Computed values

FeRhPd₂ (Fm3̄m); MACE-MPA-0 (machine-learned potential); elastic constant C11: 124.0 GPa; elastic constant C12: 203.1 GPa; elastic constant C44: 95.26 GPa
TaNbV2O10 (Pm), +1.2% biaxial strain in the (100) plane; DFT-r2SCAN; strain normal to the (100) plane: -1.050 %
Ba2ZrTiO6 (P4/mmm), at 2 GPa; rev-vdW-DF2; calculated band gap: 1.78 eV; vs measured: Ba2ZrTiO6 (alloy, Pm-3m) at ambient pressure: band gap 3.3 eV (diffuse reflectance)
fluorite cadmium(II) fluoride; GW (G0W0 from PBE); calculated band gap: 5.77 eV; vs measured: band gap 8.0 eV (approximate value)
TaSiC₂ (P6₃mc); LAK (remark: doubtful: it includes the strain energy of another functional's geometry); formation energy: 0.04 eV per atom
ordered W₀.₅Mo₀.₅Al₅ (P312), (101̄0) plane strained biaxially by +2%; DFT-PBE; volume: 15.9 Å³ per atom
hcp Fe (P63/mmc), +1.5% uniaxial strain along [11-20]; DFT-PBEsol (remark: doubtful); calculated band gap: 0.00 eV; vs measured: unstrained Fe (Im-3m): band gap 0 eV (a metal, no gap)
zinc-blende hafnium monocarbide (F4̄3m), +2.4% [111] uniaxial strain; DFT-PBEsol; lattice constant a: 5.008 Å; density: 10.08 g/cm³; mean distance to the nearest neighbour: 2.164 Å; shortest distance from Hf to its first shell of neighbours: 2.164 Å; longest distance from Hf to its first shell of neighbours: 2.184 Å; mean transverse strain: -0.812 %; vs measured: unstrained HfC (cubic, Fm-3m): density 12.7 g/cm³
Ba₂TiPbO₆ (I4/m), using the Ba₂ZrPbO₆ cell parameters; DFT-r2SCAN; mean electronic relative permittivity: 5.942; long-wavelength refractive index (mean over directions): 2.438
HfZr₂GeS₈ (Pmm2); DFT-HSE06; calculated band gap: 0.00 eV
Cs₃ZnBr₅ (I4/mcm); DFT-r2SCAN; electron effective mass: 0.41 electron masses
AgBiCl₄, atomically thin sheet, uniaxial strain of +4% parallel to the shortest primitive vector, no Poisson relaxation; DFT-PBE (remark: doubtful); electron effective mass: 0.63 electron masses
vacancy-ordered double perovskite cesium hexachlorotellurate; DFT-PBEsol; calculated smallest direct gap: 2.782 eV
ordered Sb₂S₀.₅Te₂.₅ (Pm); PBE+D3(BJ) (remark: doubtful: the gap is so narrow that the bands may be crossed or inverted); calculated band gap: 0.13 eV
Ba₂FeTaO₆ (barium iron tantalate) (P4/mmm); RPBE; density of states within about 0.2 eV of the Fermi level: 0.227 states/eV per atom; spin polarisation near the Fermi level: -59.74 %; largest spin moment on one atom: 3.563 μB
VC (P-6m2), +1% biaxial strain in the (0001) plane; DFT-PBE; density of states within about 0.2 eV of the Fermi level: 0.766 states/eV per atom; mean Fermi velocity: 2.663 10⁵ m/s; spin polarisation near the Fermi level: -7.07 %; largest spin moment on one atom: 0.481 μB